{"compound": "MgCdS2", "space_group": "R3m", "system": "+1% uniaxial strain along [0001], other dimensions held", "method": "GW (G₀W₀@HSE06)", "computed min. direct gap [eV]": 3.498}
{"compound": "BaHOI", "space_group": "P63mc, #186", "method": "HSE06", "computed min. direct gap [eV]": 4.940}
{"compound": "TiSiC2", "space_group": "P-4m2, #115", "method": "HSE06", "computed min. direct gap [eV]": 1.057}
{"compound": "cubic CeO2", "method": "HSEsol", "computed min. direct gap [eV]": 3.728, "measured": "smallest direct gap = 3.37 eV (fluorite, powder, diffuse reflectance)"}
{"compound": "KNa2CuO2", "space_group": "I4/mmm, #139", "method": "HSE06", "computed min. direct gap [eV]": 3.870}
{"compound": "Au2Tl2I3Br5", "space_group": "P1, #1", "system": "-1.5% biaxial strain parallel to (001)", "method": "HSE06", "computed min. direct gap [eV]": 1.210}
{"compound": "RuSe2", "space_group": "C2/m", "method": "SCAN+rVV10", "computed min. direct gap [eV]": 0.328}
{"compound": "Na2ScInBr6", "space_group": "R3, #146", "method": "HSEsol+SOC", "computed min. direct gap [eV]": 3.397}
{"compound": "Au2HgSiS3Te", "space_group": "Cm, #8", "method": "HSE06", "computed min. direct gap [eV]": 1.154}
{"compound": "ScInN2", "space_group": "R-3m, #166", "method": "DSH", "computed min. direct gap [eV]": 3.593}
{"compound": "Ba2CaO3", "space_group": "Immm, #71", "system": "in the unit cell of Ba2SrO3", "method": "HSE06", "computed min. direct gap [eV]": 3.609}
{"compound": "Na2GeBr2Cl2", "space_group": "Cmmm, #65", "system": "+3% [010] uniaxial strain", "method": "r²SCAN", "computed min. direct gap [eV]": 3.330}
{"compound": "KNaTiF6", "space_group": "P312, #149", "method": "GW (G₀W₀@r2SCAN)", "computed min. direct gap [eV]": 9.946}
{"compound": "Sr2BeN2", "space_group": "I4/mmm, #139", "method": "DD-RSH-CAM", "computed min. direct gap [eV]": 2.358}
{"compound": "CdCN2", "space_group": "R-3m, #166", "system": "-1% biaxial strain parallel to (0001)", "method": "LDA", "computed min. direct gap [eV]": 2.365}
{"compound": "CaSnTe2", "space_group": "P4/mmm, #123", "method": "HSE06", "computed min. direct gap [eV]": 0.520}
{"compound": "HfSnSi2O8", "space_group": "I-4m2, #119", "method": "HSE06", "computed min. direct gap [eV]": 4.849}
{"compound": "Y3Ag4InTe8", "space_group": "C2/m", "method": "M05", "computed min. direct gap [eV]": 1.242}
{"compound": "Sr3BiBr3", "space_group": "Pm-3m", "method": "BLYP", "computed min. direct gap [eV]": 1.503}
{"compound": "ZrSSe", "space_group": "P3m1, #156", "method": "PBE0", "computed min. direct gap [eV]": 2.746}
{"compound": "Cd2ZnS3", "space_group": "P3m1, #156", "method": "HISS+SOC", "computed min. direct gap [eV]": 2.739}
{"compound": "cubic AlP", "method": "HSE06", "computed min. direct gap [eV]": 4.157, "measured": "smallest direct gap = 3.6 eV (298 K, at zone centre)"}
{"compound": "m-LaNbO4", "system": "-1% biaxial strain parallel to (010)", "method": "optB86b-vdW", "computed min. direct gap [eV]": 3.961, "measured": "unstrained LaNbO4 (monoclinic fergusonite, C2/c): band gap = 4.35 eV (powder, UV-vis diffuse reflectance)"}
{"compound": "TiSi3C4", "space_group": "Pmm2, #25", "method": "MS1", "computed min. direct gap [eV]": 1.856}